At the PBE level, rhombohedral Ag3AsSe3 (R3c) (-1% isotropic strain within the (0001) plane) shows a calculated direct band gap of 1.139 eV.
According to LDA, tetragonal ordered Ge0.5Si2.5N4 (I-4) (+1.5% [110] uniaxial strain, lateral dimensions fixed) has a calculated direct band gap of 3.715 eV.
According to HSEsol, a nanosheet of TiSe2 (cell parameters taken from TiS2) has a calculated direct band gap of 0.998 eV.
According to LAK, trigonal Zn2MgS2Se (P3m1) has a calculated direct band gap of 2.648 eV.
According to PBE0@PBE, rhombohedral PbSiC2 (R3m) (under biaxial strain of -3% in the (0001) plane, other dimensions fixed) has a calculated direct band gap of 2.065 eV.
According to HSE06@PBE, monoclinic ordered Sn0.125Si0.875 (Cm) (remark: doubtful: the step to a band edge, which was taken from another method's bands, may not hold here) has a calculated direct band gap of 0.901 eV.
According to GW (G₀W₀@PBE), tetragonal ordered Hf0.5Ti0.5O2 (P4/mmm) (cell parameters taken from HfZrO4) has a calculated direct band gap of 2.485 eV.
According to HSE06@PBE, AlGa3O6 (R3) (+1.5% biaxial strain in the (0001) plane) has a calculated direct band gap of 4.427 eV. In the lab, Al0.5Ga1.5O3 (alloy, monoclinic beta, C2/m) shows a band gap of 5.15 eV (film, XPS energy loss onset).
According to HSE06@PBE, orthorhombic ordered AgCl0.5Br0.5 (Imma) (+3.6% isotropic strain within the (001) plane) has a calculated direct band gap of 1.893 eV.
According to PBEsol, trigonal Mg4GeSiO8 (P3m1) (-0.8% uniaxial strain parallel to [0001]) has a calculated direct band gap of 3.959 eV.
According to HSE06@PBE, SnGe2SiO8 (P-1) (+2% biaxial strain in the (001) plane) has a calculated direct band gap of 3.416 eV.
According to HSE06@PBE, 8H-SiC (P63mc) (relaxed from P63mc) has a calculated direct band gap of 3.890 eV. In experiments on SiC (3C, F-43m), the smallest direct gap is 6.0 eV (298 K).
According to HSE06@PBE, WMoS3Se (P3m1) (-0.8% biaxial strain in the (0001) plane) has a calculated direct band gap of 1.513 eV.
At the HSE06@PBE level, rhombohedral BiTlS2 (R-3m) shows a calculated direct band gap of 0.885 eV. Experimentally, BiTlS2 (R-3m) has a band gap of 0.4 eV.
According to HSE06@PBE, LaAgO2 (R-3m) (at 2.5 GPa) has a calculated direct band gap of 4.395 eV.
According to HSE06@PBE, monoclinic ordered Hf0.5Zr0.5S2 (P2/m) has a calculated direct band gap of 1.822 eV.
At the HSE06@PBE level, monoclinic GeSi2N4 (P21/m) (under 15 GPa pressure) shows a calculated direct band gap of 5.962 eV.
At the B3LYP level, monoclinic Ti3SrBa2O9 (Pm) (+2.4% isotropic strain within the (001) plane) shows a calculated direct band gap of 4.095 eV.
At the HSE06@PBE level, cubic AlF3 (input symmetry: R32, No. 155) shows a calculated direct band gap of 10.53 eV. As measured, AlF3 (R-3c) has a band gap of 11.0 eV (approximate value).
According to HSE06, orthorhombic Si2SnGeO8 (Cmm2) has a calculated direct band gap of 4.362 eV.
According to HSE06, Hg2ZnS3 (P3m1) has a calculated direct band gap of 0.951 eV.
According to GLLB-SC, rhombohedral ordered Mg0.5Zn0.5O (R3m) (-1.6% isotropic strain within the (0001) plane) has a calculated direct band gap of 3.893 eV. Measurements on Mg0.5Zn0.5O (alloy, P63mc) find a band gap of 4.5 eV (film).
According to PBEsol, trigonal ZnMg2O3 (P-3m1) has a calculated direct band gap of 2.963 eV.
At the LDA level, orthorhombic ZrPbO3 (Amm2) (-1% isotropic strain within the (010) plane) shows a calculated direct band gap of 2.818 eV.
At the GW (G₀W₀@PBE) level, HT-CoLiO2 shows a calculated direct band gap of 1.953 eV.
At the PBEsol level, rhombohedral Al2Ga2In3As7 (R3m) (-1% isotropic strain within the (0001) plane) (remark: doubtful: the gap is so narrow that the bands may be crossed or inverted) shows a calculated direct band gap of 0.040 eV.
At the PBE level, tetragonal BeLiAs (P4/nmm) (+2% [100] uniaxial strain, lateral dimensions fixed) shows a calculated direct band gap of 1.173 eV.
According to HSE06@PBE, rhombohedral NbTaLiAgO6 (R3) (cell parameters taken from NaLiTaNbO6) has a calculated direct band gap of 4.549 eV.
According to SCAN, Ba2TiSnO6 (P4/mmm) has a calculated direct band gap of 3.206 eV.
According to GW (G₀W₀@PBE), orthorhombic Ti2CaBaO6 (Amm2) (cell parameters taken from BaSrTi2O6) has a calculated direct band gap of 3.716 eV.
According to PBEsol, tetragonal TaSbO5 (I4mm) (under 6 GPa pressure) has a calculated direct band gap of 2.070 eV.
At the PBEsol level, a sheet of W2MoS5Se (+1% uniaxial strain along a shortest lattice vector) shows a calculated direct band gap of 1.710 eV.